Computed values

Ga₂MgO₄ (R3m, no. 160)
functional: PBEsol
remark: without LO-TO splitting
highest-frequency Γ mode without LO–TO splitting: 697 cm⁻¹
measured: Ga2MgO4 (alloy, Fd-3m): highest zone-centre phonon 744 cm⁻¹ (Raman)

AuAg₃TeSe (R3, no. 146)
functional: PBEsol
Voigt–Reuss–Hill shear modulus: 11.97 GPa
E_Hill: 33.64 GPa
elastic stiffness coefficient c11: 66.20 GPa
elastic stiffness coefficient c12: 48.62 GPa
elastic stiffness coefficient c13: 41.13 GPa